Computed values

We ran PET-OMat-S (machine-learned potential) on Cu$_{2}$AgIr [P2/m] and found that its volume per atom is 14.1 Å³/atom.

We ran MACE-MPA-0 (machine-learned potential) on ZrSc$_{3}$ [I4/mmm] and found that its volume per atom is 23.7 Å³/atom.

We ran PBEsol+D3(BJ) on SnBr$_{2}$I$_{2}$ [C2/c] (1.5 GPa) and found that its volume per atom is 32.6 Å³/atom.

We ran HSE06 on AgPdRhZr [Pmmm] and found that its volume per atom is 16.2 Å³/atom.

When NbHf$_{2}$CN$_{2}$ [I4mm] is calculated with vdW-DF3-opt1, the volume per atom is 11.4 Å³/atom.

We ran mBEEF on AlNiFeTi [F-43m] and found that its volume per atom is 12.3 Å³/atom.

We ran optB88-vdW on CuMgBa$_{2}$ [R3m] and found that its volume per atom is 39.7 Å³/atom.

We ran PET-OMAD-S (machine-learned potential) on half-Heusler PtHfGe and found that its volume per atom is 19.0 Å³/atom.

We ran LDA on PtCs$_{2}$F$_{4}$Cl$_{2}$ [I4/mmm] and found that its volume per atom is 20.0 Å³/atom.

When Mg$_{3}$Rh$_{2}$Ba [P6/mmm] is calculated with SevenNet-0 (machine-learned potential) (remark: doubtful: it relaxed to a cell whose proportions differ from the given one's by over 8%), the volume per atom is 22.4 Å³/atom.

We ran rVV10 on Ge$_{3}$Ga$_{3}$Sb$_{3}$SeS$_{2}$ [P31m] and found that its volume per atom is 27.2 Å³/atom.

We ran r²SCAN on ZnAu$_{2}$SiS$_{4}$ [Pmn2$_{1}$] and found that its volume per atom is 21.2 Å³/atom.

When Au$_{6}$PdCd [I4/mmm] (6 GPa) is calculated with PET-OMat-S (machine-learned potential), the volume per atom is 17.1 Å³/atom.

We ran OFR2 on SrCa3Ga2 [P4mm] and found that its volume per atom is 30.6 Å³/atom.

We ran r²SCAN on ZrGe [Fm-3m] and found that its volume per atom is 20.5 Å³/atom.

We ran SevenNet-l3i5 (machine-learned potential) on monoclinic Ga$_{2}$O$_{3}$ (ε$_{biax}$ = +1% in the (001) plane) and found that its volume per atom is 11.1 Å³/atom. In the lab, unstrained Ga2O3 (C2/m) shows a volume of 10.44 Å³/atom (273 K, diffraction).